Simulation summary

mBEEF run on LaInCu2O4 (P-3m1) finished: heat of formation = -1.9 eV atom⁻¹
mBEEF run on zirconium tin carbide MAX phase (remark: doubtful: it includes the strain energy of another functional's geometry) finished: heat of formation = -0.9 eV atom⁻¹
r2SCAN meta-GGA run on 2H delafossite copper aluminum oxide, +1% biaxial strain in the (11-20) plane finished: a = 2.861 Å, length of lattice vector c = 11.43 Å, density = 5.062 g/cc, ⟨dNN⟩ = 1.890 Å, minimum first-shell distance around Cu = 1.885 Å, first-shell Cu bond distance (max.) = 1.885 Å [lab value: unstrained CuAlO2 (P63/mmc): a = 2.863, c = 11.314 Å; unstrained CuAlO2 (rhombohedral, R-3m): density 5.104 g/cm³ (X-ray)]
r2SCAN meta-GGA run on HfPdAgSi2 (I-4m2), on the lattice of HfPdCuSi2 finished: phonon-limited in-plane resistivity ρab at 300 K = 19.05 μΩ cm, phonon-induced electrical resistivity in the c direction at 300 K = 15.49 μΩ cm, λ = 0.345, electronic MFP λe (T = 300 K) = 8.931 nm
DFT (PBEsol) run on BaAu2Cu3 (P6/mmm) finished: DOS near EF (about ±0.2 eV) = 0.407 states/eV per atom, Hill-averaged shear modulus GH = 33.27 GPa, Young's modulus E in the Hill approximation = 89.38 GPa, C11 = 124.0 GPa, C12 = 65.12 GPa, C13 = 79.65 GPa
DFT (PBEsol) run on TlHSiF6 (P1) (remark: doubtful) finished: reciprocal of the direction-averaged inverse hole effective mass = 2.710 m_e
PET-MAD-S 1.6 (machine-learned potential) run on Cd3Sb2 (P-3m1) finished: heat of formation = 0.0 eV atom⁻¹ [lab value: Cd3Sb2 (phase not stated): formation enthalpy -4 kcal/mol]
PET-OMat-S (machine-learned potential) run on LaAu2Cd2 (I4/mmm) finished: atomic volume = 24 A^3/atom